{"formula": "Ni4Cu5Sn3", "sg": "P3m1", "case": "+0.5% biaxial strain in the (11-20) plane", "xc": "GGA-PBEsol", "density of electronic states g(E) within roughly 0.4 eV on either side of the Fermi level [states/eV per atom]": 0.469, "strain energy E_s [meV atom⁻¹]": 0.478, "mean in-plane stress σ_∥ (positive = tensile) [GPa]": 1.168}
{"formula": "rhombohedral SrSnTi₂O₆", "sg": "R3", "case": "at 4 GPa", "xc": "TM", "reciprocal of the direction-averaged inverse hole effective mass [m_0]": 1.111}
{"formula": "rhombohedral Bi₄O₃Te₃", "sg": "R3m", "xc": "rev-vdW-DF2", "enthalpy of formation [eV/atom]": -0.6}
{"formula": "Re3Pt12Ni", "sg": "P4/mmm", "xc": "HSE", "calculated band gap [eV]": 0.0}
{"formula": "orthorhombic TaV₂Si₆", "sg": "C222", "case": "at 2.5 GPa", "xc": "r²SCAN", "largest Ta–ligand distance in the first coordination shell [Å]": 2.692, "volume change [%]": -1.290}
{"formula": "tetragonal Au₃AgIn₃Sb₂", "sg": "I4̄m2", "case": "under biaxial strain of -1% in the (110) plane", "xc": "r²SCAN", "a-axis length [Å]": 4.735, "lattice parameter c [Å]": 19.23, "mass per unit volume [g/cm^3]": 9.917, "mean nearest-neighbour (NN) spacing [Å]": 2.814, "shortest Sb nearest-neighbour distance [Å]": 2.837, "largest Sb–ligand distance in the first coordination shell [Å]": 3.396}
{"formula": "hexagonal chloroform (CHCl₃)", "sg": "P6₃", "case": "at 3 GPa", "xc": "r²SCAN+D3(BJ)", "atomic volume [Å3/atom]": 17}
{"formula": "monoclinic CsHN₂MoO₉", "sg": "P2₁/c", "xc": "WC", "calculated minimum direct band gap [eV]": 3.577}
{"formula": "orthorhombic VPd₃", "sg": "Fmmm", "case": "under biaxial strain of +1% in the (001) plane", "xc": "GGA-PBEsol", "density of electronic states g(E) within roughly 0.4 eV on either side of the Fermi level [states/eV per atom]": 0.859, "maximum site-projected spin moment [μ_B]": 0.840, "strain energy E_s [meV atom⁻¹]": 2.158, "mean in-plane stress σ_∥ (positive = tensile) [GPa]": 2.554}
{"formula": "orthorhombic ZrTa₂C", "sg": "Cmmm", "xc": "MACE-MPA-0 (machine-learned potential)", "lowest optical-branch frequency at the BZ center (negative for an imaginary mode) [cm-1]": 77.00}
{"formula": "triclinic Ag₂CdSiSeTe₃", "sg": "P1", "case": "ordering with P1 symmetry, 42% of pairs unlike", "xc": "HSE", "atomic volume [Å3/atom]": 30}
{"formula": "BaAgNaSe2", "sg": "Cmme", "xc": "r²SCAN+D3(BJ)", "electron effective mass [m_0]": 0.19}
{"formula": "triclinic MgY₂Zn₂Cd₂", "sg": "P1̄", "xc": "HSE03", "density of electronic states g(E) within roughly 0.4 eV on either side of the Fermi level [states/eV per atom]": 0.502}
{"formula": "CdSc4Ir2", "sg": "R-3m", "xc": "MACE-MPA-0 (machine-learned potential)", "remark": "without LO-TO splitting", "highest phonon wavenumber at q = 0 (without LO–TO splitting) [cm-1]": 236}
{"formula": "monoclinic NbTe₃", "sg": "P2₁/m", "xc": "r²SCAN+D3(BJ)", "mean first-shell distance ⟨R⟩ for the Te site [Å]": 2.962}
{"formula": "Sn3Zn3Se5Te", "sg": "P3m1", "xc": "LDA", "remark": "doubtful: it includes the strain energy of another functional's geometry", "enthalpy of formation [eV/atom]": -0.4}
{"formula": "wurtzite-derived Zn₂PN₃", "case": "uniaxial [100] strain of +1.2%", "xc": "HSE", "largest P–ligand distance in the first coordination shell [Å]": 1.712, "mean transverse normal strain [%]": -0.301}
{"formula": "trigonal BeZn₃S₃Se", "sg": "P3m1", "xc": "LDA", "reciprocal of the direction-averaged inverse hole effective mass [m_0]": 0.437}
{"formula": "monoclinic WSSe", "sg": "Cm", "xc": "GFN1-xTB (tight binding)", "remark": "doubtful: it relaxed to a cell whose proportions differ from the given one's by over 8%", "calculated band gap [eV]": 1.5, "measured": "WSSe (P3m1): optical gap = 1.84 eV (film, 1 layer, photoluminescence band centre)"}
{"formula": "L12 FePd₃", "xc": "PBEsol+DMFT", "largest local d moment surviving at long times in the paramagnet [μ_B]": 3.015, "largest instantaneous d-shell moment m_inst [μ_B]": 3.119}
{"formula": "hexagonal W₂MoSe₆", "sg": "P6̄m2", "case": "under biaxial strain of +1.5% in the (0001) plane", "xc": "r²SCAN+D3(BJ)", "reciprocal of the direction-averaged inverse hole effective mass [m_0]": 0.833, "strain energy E_s [meV atom⁻¹]": 6.430, "mean in-plane stress σ_∥ (positive = tensile) [GPa]": 3.271}
{"formula": "PbGe3Se2Te2", "sg": "Fmm2", "xc": "PET-OMat-S (machine-learned potential)", "remark": "without LO-TO splitting", "highest phonon wavenumber at q = 0 (without LO–TO splitting) [cm-1]": 170}
{"formula": "rhombohedral TiSHCl", "sg": "R3m", "case": "under biaxial strain of +0.8% in the (0001) plane", "xc": "rVV10", "reciprocal of the direction-averaged inverse hole effective mass [m_0]": 1.292, "strain energy E_s [meV atom⁻¹]": 1.302, "mean in-plane stress σ_∥ (positive = tensile) [GPa]": 1.710}
{"formula": "tetragonal ordered LuSe₀.₈S₀.₂", "sg": "I4/mmm", "case": "-3% biaxial strain parallel to (001), zero out-of-plane strain", "xc": "r²SCAN", "density of electronic states g(E) within roughly 0.2 eV on either side of the Fermi level [states/eV per atom]": 0.303, "mean in-plane stress σ_∥ (positive = tensile) [GPa]": -8.685}